Calculated properties

Q: What does HSE06 give for Ga12P10Se2S in Cm?
A: The calculated minimum direct energy gap is 2.02 eV, the calculated density is 4.19 g/cm^3 and the E_compound − E_competing phases is 9 meV/atom.

Task: estimate the r2SCAN result for Ac2MgO4 in I4/mmm.
Answer: mean atomic volume 14.7 A^3/atom

Task: estimate the r²SCAN+rVV10 result for In4Te4SeS in #156.
Answer: mean atomic volume 31.8 A^3/atom

Q: What does r²SCAN+U give for Tl2NiMnO6 in #146?
A: The minimum splitting between the top two valence bands near the VBM is 0.00 eV, the hole effective mass in the lightest direction is 2.86 m_e, the hole effective mass in the heaviest direction is 8.32 m_e and the splitting between the top two valence bands at the VBM is 0.12 eV.

Q: What does r2SCAN give for SrCu2O2 in #141?
A: The high-frequency dielectric constant ε∞ (r2SCAN) is 5.62.

Task: estimate the PBEsol result for LaY in P63/mmc.
Answer: intrinsic (phonon-limited) resistivity along the easy transport direction at 300 K 66.98 uOhm cm, resistivity anisotropy ρ_max/ρ_min 1.09, electron-phonon resistivity at 77 K in the Ziman approximation 14.78 uOhm cm, temperature coefficient of resistivity (TCR) due to electron-phonon scattering at 300 K 0.34 % per K, Drude scattering time τ at 300 K 5.3 fs and DFT-PBEsol intraband plasma frequency 3.65 eV

Q: What does PET-MAD, anharmonic (SCPH), on a structure that the potential relaxed and DFT didn't give for antiperovskite Ca3SnO (temperature: 300)?
A: The lowest static mode wavenumber in the superlattice at 300 K from SCPH using a machine-learned force field is 57 cm^-1, the SCPH static frequency of the lowest cell-doubling phonon at 300 K with an MLIP is 68 cm^-1, the static frequency of the lowest Γ-point optical phonon, if polar, at 300 K from SCPH with a machine-learned potential is 123 cm^-1, the lattice anharmonicity σ for thermal plus zero-point displacements at 300 K by SCPH with a machine-learning force field is 0.20, the MLIP-based SCPH lattice vibrational free energy at 300 K is -11.8 meV/atom and the dynamical stabilization temperature (SCPH, machine-learned potential) is 0.0 K.

Q: What does r²SCAN, for the best-conducting or the mean polarisation give for KPd2Cd2 in #139 (wavelength: 633, thickness: 10)?
A: The lowest plasmon energy (best-conducting or mean polarization) is 6.35 eV.

Task: estimate the r2SCAN result for β-TeO2 in #61.
Answer: electronic part of the relative permittivity (εel) 4.74
Experiment gives TeO2 (alpha, tetragonal paratellurite, P41212) an electronic permittivity of 5.38 (single crystal, along c, 300 K, FT-IR reflectance).

Q: What does GW (G₀W₀@r²SCAN) give for CsK2Sb in Fm-3m (start: r²SCAN)?
A: The calculated band gap is 2.23 eV.
Measurements on it find a band gap of 1.0 eV (cubic, AlCu2Mn type, p-type).

Task: estimate the PBE result for NaZrIn2 in #123.
Answer: magnetic moment per atom 0.00 Bohr magnetons per atom

Task: estimate the r2SCAN result for Pd2BiSb in #187.
Answer: mean atomic volume 22.6 A^3/atom

Task: estimate the PBEsol result for beta-MoB2 in R-3m.
Answer: calculated density 7.23 g/cm^3 and total density of states (TDOS) at EF 0.32 per eV per atom
Measurements on it find a density of 7.12 g/cm³ (rhomb).

Q: What does r²SCAN+rVV10 give for PbI2 in #137?
A: The magnetic moment per atom is 0.00 Bohr magnetons per atom.

Task: estimate the PBEsol result for MgPt2In in Fm-3m.
Answer: calculated density 13.36 g/cm^3 and total density of states (TDOS) at EF 0.39 per eV per atom

Q: What does r2SCAN give for NaSbN2 in #166?
A: The calculated band gap is 2.12 eV.